Computed values

Rb2Zn2AsP (P-3m1), 2 + 2 superlattice; HSEsol; volume 26.7 Å³/atom
Zr3Ru2Ir (P4/mmm); PBEsol; energy of formation -0.68 eV/atom
Cs2 I6 Ru1 (Fm-3m); PBEsol; energy of formation -0.93 eV/atom
full-Heusler VRu2Si; PBEsol (remark: not the ground state); energy of formation -0.59 eV/atom
Cd2 Ge1 N4 Si1 (I-4), 1 + 1 superlattice; HSE06; computed band gap 2.59 eV
Ag1 Cd5 (P4/mmm); EV93; density of states within about 0.4 eV of the Fermi level 0.357 states/eV per atom
SrPtSnSiGe (P4mm), 2 + 2 superlattice; HSE06; density of states within about 0.4 eV of the Fermi level 0.235 states/eV per atom
Nb2 Se3 (P21/m); PET-MAD-S 1.6 (machine-learned potential); volume 20.9 Å³/atom; vs experiment: volume 20.02 Å³/atom (diffraction)